First-principles data

At the DFT-r2SCAN level, a neutral vacancy on the N sublattice (site 1 of 8) in In6GaAlN8 [Pm] (32-atom supercell) shows a greatest distance moved by any host atom of 0.197 Å.
According to SevenNet-l3i5 (machine-learned potential), the (10-11) surface of Au6CuSn12 [R-3] (7.7 Å film) has a surface formation energy of 0.34 J m⁻².
According to SOGGA11, ordered In0.75Ga0.25N [Cm] has a calculated largest spacing between adjacent energy levels near the Fermi level of 0.250 eV and a calculated occupied-unoccupied gap of 0.250 eV.
According to DFT-PBEsol, CaPtGe [P213] has a volume of 22.2 Å3/atom. As measured, CaPtGe (Pnma) has a volume of 19.59 Å³/atom (diffraction).
At the HSE03+SOC level, the (010) facet of Cs2NaVO4 [P21/m] (15.3 Å thick film) (remark: doubtful: it includes the strain energy of another functional's geometry) shows a surface formation energy of 0.31 J m⁻².
At the DFT-r2SCAN level, a neutral vacancy on the Cs sublattice in Cs2YbCl4 [I4/mmm] (35-atom supercell) (remark: 4f levels left out; 4f moments left out) shows a calculated largest spacing between adjacent energy levels near the Fermi level of 6.000 eV and a calculated occupied-unoccupied gap of 0.000 eV.
At the DFT-r2SCAN level, Ga at the Ni position (next to 4 Fe, 2 Ni and 6 Pt) in Fe3Co2Pt3Ni4 [Pmm2] (1 out of 16) shows a mean density of states in a window of roughly ±0.4 eV centred on EF of 0.505 states/eV per atom, a spin polarisation of the electronic states near the Fermi level of -42.80 %, a total spin moment ms of the cell of 67.07 μ_B and a maximum spin magnetic moment on a single atom of 3.372 μ_B.
At the DFT-HSE06 level, the (11-20) facet of ZnBi2O6 [P-31m] (10.9 Å thick film) shows a calculated lowest direct band-gap energy E_dir of 2.055 eV. Experimentally, ZnBi2O6 (P42/mnm) has a band gap of 1.8 eV (approximate, n-type conductor).
According to DFT-PBEsol, Ag3Rh3Co6Al4 [Cm] has a density of 8.740 g/cm³, an average nearest-neighbor distance of 2.458 Å, a lattice parameter along the a axis of 10.29 Å, a lattice parameter b of 7.747 Å, a unit cell dimension c of 6.984 Å and a cell angle beta (conventional cell) of 131.7 degrees.
At the rMS-RPBEl level, Mn2Ga2Si [P-3m1] shows a mean density of states in a window of roughly ±0.2 eV centred on EF of 0.485 states/eV per atom, a spin polarisation of the electronic states near the Fermi level of -10.96 % and a maximum spin magnetic moment on a single atom of 2.300 μ_B.
According to vdW-DF2, a neutral vacancy on the Pb sublattice in CaPtPb2O6 [Cmmm] (30-atom simulation cell, with respect to the elemental phases) (remark: doubtful: it includes the strain energy of another functional's geometry) has a ΔEf of 5.00 eV.
At the r²SCAN+SOC level, the (100) facet of Ba2Sr3Pd [Immm] (6.6 Å thick film) (remark: doubtful: it includes the strain energy of another functional's geometry) shows a surface formation energy of 0.47 J m⁻².
According to r²SCAN+SOC, RhAl6Ge2 [P-62m] has a calculated energy gap of 0.00 eV.
According to EV93, a (101) film of Pt3Ga (about 9 Å thick, with Ni for the outermost Pt) has a mean density of states in a window of roughly ±0.2 eV centred on EF of 0.785 states/eV per atom, a spin polarisation of the electronic states near the Fermi level of -31.51 % and a maximum spin magnetic moment on a single atom of 0.612 μ_B.
At the DFT-PBEsol level, SrPd2GaSn [P4/nmm] shows a mean density of states in a window of roughly ±0.4 eV centred on EF of 0.554 states/eV per atom.
At the PET-OMat-S (machine-learned potential) level, Pt4Pd3Sb [I4/mmm] shows a Hill-averaged shear modulus GH of 31.95 GPa, a Young's modulus (Voigt–Reuss–Hill average) of 90.62 GPa, an elastic tensor component C11 of 205.8 GPa, an elastic tensor component C12 of 173.9 GPa, an elastic tensor component C13 of 173.8 GPa and an elastic tensor component C33 of 201.8 GPa.
According to r²SCAN+SOC, the (110) facet of orthorhombic PdSn (6.6 Å thick film) has a mean density of states in a window of roughly ±0.2 eV centred on EF of 0.495 states/eV per atom.
According to DFT-PBEsol, a (100) film of Ca2Ni2Ge (about 9 Å thick (on the ordered crystal's own axes), with Sr for the outermost Ca) has a work function of 2.43 eV.
At the PET-OMat-S (machine-learned potential) level, a neutral Si vacancy in SnGe2SiSe8 [P-4] (48-atom cell, from the pure elements) shows a ΔEf of 3.28 eV.
At the DFT (LDA) level, a sheet of NiSe (nickel(II) selenide) [P-3m1] (1L nanosheet) shows an enthalpy of formation of -0.16 eV/atom.
According to DFT-HSE06, Zn2Au10Ga9Sb9 [P31m] (dopants on nearby sites) (remark: doubtful: it includes the strain energy of another functional's geometry) has an E_int of the pair (< 0 for attraction) of -0.129 eV.
At the DFT-r2SCAN level, the (11-20) facet of Ir2RhCo3 [P3m1] (3.9 Å thick film) shows a magnetic moment of 1.13 Bohr magnetons per atom.
According to PET-OMat-S (machine-learned potential), the (100) facet of BaMg2AgSi [I4mm] (6.8 Å thick film) has a surface formation energy of 0.72 J m⁻².
At the DFT-PBEsol level, NiAuZn6 [P4/mmm] shows a mean density of states in a window of roughly ±0.4 eV centred on EF of 0.285 states/eV per atom.